First-principles data

crystal & space group & case & functional & remark & result & measured \\
\hline
NbSi7C8 & P3m1 & - & GGA-PBEsol & - & atomic volume 11 Å³ per atom & - \\
La3GeS2 & C2/m & C2/m site ordering & PET-OMAD-S (machine-learned potential) & - & E_f -1.7 eV atom⁻¹ & - \\
Hg3Bi2S2Cl8 & C2/m & - & r2SCAN+D3(BJ) & - & calculated E_gap 3.4 eV & band gap = 3.26 eV (optical measurement) \\
Nb8Ru & I4/mmm & - & GGA-PBEsol & - & atomic volume 17 Å³ per atom & - \\
α-Ta2C & P-3m1 & -1.5% biaxial strain in the (11-20) plane & r²SCAN & - & atomic volume 14 Å³ per atom & unstrained Ta2C (P-3m1): volume = 13.77 Å³/atom (293 K, diffraction) \\
Ti3SiB & Cmcm & - & r2SCAN+SOC & - & E_f -0.6 eV atom⁻¹ & - \\
Ba2RuPbS6 & P4/mmm & at 4 GPa & r2SCAN+SOC & - & DOS near EF (about ±0.2 eV) 0.328 states/eV per atom; highest spin magnetic moment among all atomic sites 1.949 μ_B; largest magnitude of the atomic orbital moment μL 0.056 μ_B & - \\
CrIBr2 & C2 & spins ferromagnetic & r²SCAN & - & magnetic moment 0.8 μ_B/atom & - \\
La2Sc4P2S & Cm & - & r2SCAN+D3(BJ) & - & E_f -1.2 eV atom⁻¹ & - \\
Ti2CdI4 & C2/m & - & GGA-PBEsol & - & calculated E_gap 0.0 eV & - \\
Pb6S5Se & C2/m & uniaxial strain ε = +1.6% along [100] & r²SCAN & - & strain energy per atom 1.343 meV per atom; uniaxial tensile stress (negative in compression) 1.025 GPa & - \\
Sr4PbO5 & I4 & - & SevenNet-0 (machine-learned potential) & - & stiffness matrix element C44 39.92 GPa; Hill-averaged Poisson ratio 0.269; polycrystalline longitudinal sound velocity 4.697 km/s; aggregate shear-wave velocity VS 2.641 km/s; ΘD (elastic) 334.5 K & - \\
C4H6 & C2/m & (001) biaxial strain, ε∥ = -2.25%, ε⊥ = 0 & LDA & - & calculated direct band gap 4.697 eV & - \\
HfCuF6 & R-3m & cell parameters taken from HfAgF6 & GGA-PBEsol & - & calculated E_gap 0.0 eV & - \\
LaAlTeSe & Pm & uniaxial strain ε = -2.25% along [010] & GGA-PBEsol & - & strain energy per atom 3.065 meV per atom; uniaxial tensile stress (negative in compression) -1.655 GPa & - \\
Pb2Mg2SSe3 & P4mm & at 6 GPa & HSE06 & - & change in cell volume -9.051 % & - \\
WTiO4 & I41md & +2.4% (001) biaxial strain & r2SCAN+rVV10 & doubtful: the average over energy may be far from the value at the Fermi level itself, and can even change the other way & DOS near EF (about ±0.4 eV) 0.477 states/eV per atom & - \\
V3Pt & Pm-3m & - & SevenNet-l3i5 (machine-learned potential) & - & E_f -0.3 eV atom⁻¹ & - \\
Sc2ZnSnN4 & Pm & - & HSE06 & doubtful & harmonic mean of the directional hole effective masses 1.587 m₀ & - \\
SmSeF & R-3m & - & GGA-PBEsol & - & atomic volume 22 Å³ per atom & - \\
In2SeS & R3m & - & PBEsol+D3 & - & lowest optical phonon frequency at Γ (imaginary shown as negative) 42.36 cm-1 & - \\
VWAs2 & Pmc21 & - & MACE-MPA-0 (machine-learned potential) & - & lowest optical phonon frequency at Γ (imaginary shown as negative) 85.04 cm-1 & - \\
TeOI2 & P21/c & 1 GPa & r2SCAN-L & - & harmonic mean of the directional hole effective masses 0.867 m₀ & - \\
Sr2ScAuS6 & Fm-3m & - & r²SCAN & - & volumetric mass density 4.359 g/cm³; average nearest-neighbour interatomic distance 2.612 Å; cell length a 9.756 Å; average distance from the Sr site to its 12 nearest neighbors 3.450 Å & - \\
Li2UO4 & I4/mmm & - & SevenNet-0 (machine-learned potential) & - & E_f -2.6 eV atom⁻¹ & Li2UO4 (α, Pnma): formation enthalpy = -463.31 kcal/mol (298 K, solution-reaction calorimetry) \\
Ca5Au2 & C2/c & uniaxial strain ε = -2.4% along [010] & GGA-PBEsol & - & DOS near EF (about ±0.4 eV) 0.837 states/eV per atom; strain energy per atom 1.540 meV per atom; uniaxial tensile stress (negative in compression) -0.599 GPa & - \\
NiBiNO & P4/nmm & at 12 GPa & r2SCAN-L & - & spectral reflectance at 589 nm 33.68 %; index of refraction at 589 nm 3.231; k at 589 nm 1.259; index of refraction at 193 nm 1.923; k at 193 nm 2.179 & - \\
InGa5Al2P2As6 & Fmm2 & (001) biaxial strain, ε∥ = -4.5%, ε⊥ = 0 & r²SCAN & - & average nearest-neighbour interatomic distance 2.367 Å; minimum first-shell distance around Ga 2.328 Å; d_max from Ga to its first coordination shell 2.382 Å & - \\
Sr2WTiO6 & C2/m & uniaxial strain ε = -0.8% along [100] & SevenNet-l3i5 (machine-learned potential) & - & atomic volume 13 Å³ per atom & - \\
Sr3TiFe2O9 & P4/mmm & ε = +1.6% along [110], all other strain components zero & PBEsol+DMFT & - & largest persistent d-electron local moment in the paramagnet 3.759 μ_B; largest instantaneous d-shell magnetic moment 3.920 μ_B & - \\
Hf2RuPdP2 & I-42d & - & GGA-PBEsol & - & effective mass of electrons 0.43 m₀ & - \\
eta-AuSn4 & Ccce & - & revTPSS & - & DOS near EF (about ±0.2 eV) 0.447 states/eV per atom & - \\